Simulation summary

crystal; space group; system; experimental value; functional; computed band gap [eV]
trigonal AsPSr₃; P3m1, No. 156; -; -; PBEsol+D3; 0.59
P2SSe2; Immm; -; -; PBEsol+D3(BJ); 0.00
Mg2CdS3; Cc; -; -; DD-r2SCANH; 4.50
tetragonal intermetallic Pt₂CoAl₃; P4/mmm, No. 123; -0.75% uniaxial strain along [110]; -; DFT (LDA); 0.00
trigonal CsHgBiF₆ (cesium mercury bismuth fluoride); P3, No. 143; -; -; GW (G₀W₀@HSE06); 5.50
8H-SiC; P63mc; -; band gap = 2.86 eV (8H, indirect, exciton gap); DFT (LDA); 1.72
4H-Ag; P6₃/mmc, No. 194; +2% biaxial strain in the (0001) plane, other dimensions held; unstrained Ag (Fm-3m): band gap = 0 eV (a metal, no gap); DFT-PBEsol; 0.00
cubic Be₃ZnSe₄ (beryllium zinc selenide); P-43m, No. 215; at 4 GPa; -; DFT-HSE06; 3.49